DFT results

Crystal & Symmetry & Case & Method & Remark & Result & measured \\
\hline
moschelite (mercury(I) iodide) & I4/mmm, #139 & - & r2SCAN+D3(BJ) & - & calculated minimum direct energy gap 2.188 eV & - \\
purple gold (AuAl$_2$) & - & -1.5% [001] uniaxial strain & EAM (force field) & - & cell volume per atom 19.9 A^3/atom & unstrained AuAl2 (Fm-3m): volume 18.00 Å³/atom (diffraction) \\
ordered Hf$_{0.25}$Ti$_{0.75}$O$_2$ & P$\bar{4}$2m, #111 & - & GW (G₀W₀@PBE) & - & calculated minimum direct energy gap 4.095 eV & - \\
NbZrN$_2$ & P3m1, #156 & - & LDA & doubtful & lattice constant c 5.857 Å & - \\
InTlAsI & Fmmm, #69 & - & PET-OMat-S (machine-learned potential) & - & cell volume per atom 33.5 A^3/atom & - \\
Zn2Hg2S3Se & Pmm2 & +1.6% uniaxial strain along [100] & r²SCAN & - & calculated minimum direct energy gap 0.670 eV & - \\
AgNbZrLi & Pmm2, #25 & - & RPBE & - & DOS near E$_F$ (about ±0.2 eV) 0.949 states/eV per atom & - \\
AgCuAl2 & P-6m2 & - & RPBE & doubtful: it includes the strain energy of another functional's geometry & formation enthalpy -0.05 eV/atom & - \\
MgGeO$_2$ & Cmc2$_1$, #36 & +1.5% [010] uniaxial strain & rev-vdW-DF2 & - & hole effective mass (harmonic mean over directions) 0.992 m₀; strain energy per atom 0.487 meV atom⁻¹; applied uniaxial stress (σ > 0 for tension) 1.051 GPa & - \\
Mg$_2$SiGeO$_6$ & R3, #146 & - & LDA & - & a-axis length 4.821 Å; lattice constant c 13.49 Å; ρ 4.501 g/cm^3; average nearest-neighbor distance 1.840 Å; smallest first-neighbour distance of silicon 1.764 Å; first-shell Si bond distance (max.) 1.835 Å & - \\
ordered Ga$_{0.25}$Al$_{0.75}$Sb & P$\bar{4}$m2, #115 & at a pressure of 8 GPa & HSE06@PBE & - & calculated minimum direct energy gap 1.467 eV & - \\
fluorite-type stannic oxide & Fm$\bar{3}$m, #225 & - & PBE & doubtful: it includes the strain energy of another functional's geometry & formation enthalpy -1.31 eV/atom & SnO2 (tetragonal, P42/mnm): formation enthalpy -577.6 kJ/mol (298.15 K) \\
tetragonal bismuth oxide bromide & P4/nmm, #129 & biaxial ε$_∥$ = +0.8%, (001) plane & PBE+D3(BJ) & - & a-axis length 3.968 Å; lattice constant c 8.001 Å; ρ 8.038 g/cm^3; average nearest-neighbor distance 2.628 Å; smallest first-neighbour distance of bromine 3.193 Å; first-shell Br bond distance (max.) 4.029 Å & unstrained BiOBr (E0_1 type, P4/nmm): a = 3.93, c = 8.13 Å; unstrained BiOBr (tetragonal, P4/nmm): density 8.08 g/cm³ (298 K) \\
tungstenite (tungsten disulphide) & P6$_3$/mmc, #194 & biaxially strained by +3% in the (0001) plane, cell otherwise fixed & optB88-vdW & without LO-TO splitting & highest optical phonon frequency at Γ 407 cm^-1 & unstrained WS2 (P63/mmc): highest zone-centre phonon 438.3 cm⁻¹ (powder, 300 K, infrared reflectance) \\
TiZrBa$_2$O$_6$ & P4/mmm, #123 & +1% [001] uniaxial strain & GLLB-SC & doubtful & hole effective mass (harmonic mean over directions) 1.742 m₀ & - \\
WCr$_2$Sr$_3$O$_9$ & P6$_3$/mmc, #194 & - & r²SCAN & - & magnetization M 0.00 Bohr magnetons per atom & - \\
Sr2BiNbO6 & P4/mmm & - & r²SCAN & doubtful: it includes the strain energy of another functional's geometry & formation enthalpy -2.45 eV/atom & - \\
MoSSe & P63mc & +1.5% biaxial strain in the (0001) plane & PBE+D3(BJ) & without LO-TO splitting & highest optical phonon frequency at Γ 431 cm^-1 & MoSSe (Janus 2H-type monolayer, P3m1): highest zone-centre phonon 444 cm⁻¹ (monolayer, 10 K, Raman) \\
BiLiO$_2$ & P4mm, #99 & biaxial ε$_∥$ = +1.5%, (100) plane & PBE+D3(BJ) & - & lattice constant c 3.605 Å; ρ 7.383 g/cm^3; average nearest-neighbor distance 2.045 Å; smallest first-neighbour distance of lithium 1.966 Å; first-shell Li bond distance (max.) 2.011 Å; (100) out-of-plane strain -1.805 % & - \\
Rb2MnF4 & I4/mmm & - & mBJ & - & largest atomic spin magnetic moment 4.670 μ_B & - \\
NbTaC2 & R-3m & - & r²SCAN & - & DOS near E$_F$ (about ±0.2 eV) 0.322 states/eV per atom; average electron speed at the Fermi level 7.833 10⁵ m/s & - \\
VAlZn$_4$O$_8$ & P2/m, #10 & - & RPBE & - & cell volume per atom 10.8 A^3/atom & - \\
thortveitite-type cadmium pyrovanadate & - & - & HSE06 & - & calculated VBM–CBM gap 3.94 eV & - \\
KLiTa2O6 & R32 & at 8 GPa & PBEsol & - & a-axis length 5.377 Å; lattice constant c 13.58 Å; ρ 7.383 g/cm^3; average nearest-neighbor distance 2.030 Å; smallest first-neighbour distance of tantalum 1.948 Å; first-shell Ta bond distance (max.) 1.985 Å & - \\
ordered Hf$_{0.5}$Zr$_{0.5}$N & P4/mmm, #123 & - & SevenNet-l3i5 (machine-learned potential) & - & cell volume per atom 12.0 A^3/atom & - \\
Al$_4$PAs$_2$Sb & P3m1, #156 & - & PBEsol & - & elastic tensor component C$_{13}$ 35.20 GPa; elastic tensor component C$_{33}$ 142.1 GPa; elastic tensor component C$_{44}$ 28.69 GPa; Voigt-Reuss-Hill Poisson ratio ν$_{VRH}$ 0.278; Vickers hardness H$_V$ from an empirical formula 5.433 GPa; polycrystalline P-wave velocity 5.698 km/s & - \\
FePd3PtNi3 & P-4m2 & - & PET-OMat-S (machine-learned potential) & - & lowest zone-center optical phonon frequency (negative if imaginary) 98.26 cm^-1 & - \\
HfZr5N6 & C2/m & - & AM05 & - & calculated VBM–CBM gap 0.00 eV & - \\
Ca2AlSb & Amm2 & - & PET-OMAD-S (machine-learned potential) & - & formation enthalpy -0.62 eV/atom & - \\
disilicon dinitride oxide (Si$_2$N$_2$O) & Cmc2$_1$, #36 & -2% [100] uniaxial strain & PET-OMat-S (machine-learned potential) & - & strain energy per atom 4.343 meV atom⁻¹; applied uniaxial stress (σ > 0 for tension) -5.436 GPa & - \\
NbTaLi$_2$O$_6$ & C2, #5 & - & PBEsol & - & calculated VBM–CBM gap 3.76 eV & - \\
barium tin oxide (BaSnO$_3$) & Pm$\bar{3}$m, #221 & in the BaPbO$_3$ lattice & PBEsol & doubtful & DOS near E$_F$ (about ±0.2 eV) 0.037 states/eV per atom & - \\